First-principles data

Compound  Space group  experiment  Functional  Remark  Result
BaGa2TiO6  R3m  -  r²SCAN  -  calculated bandgap energy 2.82 eV
Mg3Rh2Sb4  P-3m1  -  r²SCAN+rVV10  -  D_calc 6.47 g/cm^3; decomposition energy ΔE_d (compound minus competing phases) 84 meV atom⁻¹; cohesive energy E_c 3.60 eV atom⁻¹; N(E_F) 0.23 per eV per atom
Ni4Pd3Cu  P4/mmm  -  r²SCAN  the magnetic order is undecided  largest atomic magnetic moment 0.89 μ_B; volume magnetization μ_0M 0.44 T; abs((N_↑ − N_↓)/(N_↑ + N_↓)) at E_F 54 %; magnetic energy difference ΔE = E_other − E_FM (lowest-energy other order) 1 meV per magnetic atom
PaIr3B2  P4/mmm  -  r²SCAN  -  total magnetic moment per atom 0.00 μB per atom
SrC2  C2/c  volume = 19.25 Å³/atom (diffraction)  r²SCAN  -  mean atomic volume 17.9 Å3/atom
M-type hexaferrite CaFe12O19  -  -  r²SCAN+U  -  E_form -1.78 eV atom⁻¹
Lu2MoFe3  R-3m  -  GGA-PBEsol  -  mean atomic volume 15.3 Å3/atom
LiFeAlH6  P31c  -  r²SCAN  -  mean atomic volume 7.7 Å3/atom
Fe5O7  Cm  -  r²SCAN+U  -  total magnetic moment per atom 0.33 μB per atom
Ni3Ti5Cl24  P-31m  -  r²SCAN+U+rVV10  the magnetic order is undecided  total magnetic moment per atom 0.06 μB per atom
LiAl(SO3)2·10H2O  P1  -  r²SCAN+rVV10  -  mean atomic volume 7.7 Å3/atom
Sr2O(O3)  P42  SrO2 (I4/mmm): formation enthalpy = -641.42 kJ/mol (298 K)  r²SCAN  -  E_form -1.74 eV atom⁻¹
SmCoSi  P4/nmm  -  r²SCAN  -  D_calc 7.15 g/cm^3; decomposition energy ΔE_d (compound minus competing phases) -54 meV atom⁻¹; N(E_F) 0.35 per eV per atom
Li4NiCuN2  P-3m1  -  r²SCAN  -  shear modulus 45 GPa; tensile modulus 115 GPa
LaZnO2  P21/m  -  r²SCAN  -  mean atomic volume 14.6 Å3/atom
Ba3Sc2Ir2O12  Pn-3m  -  r²SCAN  -  shear modulus 93 GPa; tensile modulus 232 GPa